Computed values

formula, symmetry, case, measured, method, atomic volume [Å3/atom]
LiCuMg2Te3, Cmcm, -, -, r2SCAN, 29.9
Cd2PdO4, P4_122, -, -, r2SCAN, 13.2
α-titanium(III) oxide, -, -, volume = 10.53 Å³/atom (diffraction), HSEsol, 10.2
K6Ta4O13, P4/mmm, -, -, HSE06, 14.5
Ba8Pb4O15, P4mm, no spin, -, HSE06, 18.6
Ti7WSnO, C222_1, -, -, r2SCAN, 15.8
KTl2In3Se6, C2/m, -, -, r²SCAN+rVV10, 26.7
manganese(III) oxide (Mn2O3), Pbcn, -, Mn2O3 (Ia-3): volume = 10.43 Å³/atom (diffraction), r2SCAN, 9.8
Cd11Zn12BeO24, R3, -, -, B3LYP, 14.1
ScTiCu2As3, R3m, -, -, r2SCAN, 17.2
Cu2HfSi2S6, C2, -, -, r2SCAN, 19.7
IrPtB2, Pmma, -, -, r2SCAN, 12.3
BaLa5AlO2Te, P4/mmm, -, -, r²SCAN+rVV10, 26.1
Ir5Si3, R-3m, -, -, r2SCAN, 14.3
Cd15Zn16GaPTe31, Cm, -, -, HSEsol, 30.4
Cs12Ag6Bi5ICl36, C2/m, -, -, HSEsol, 30.9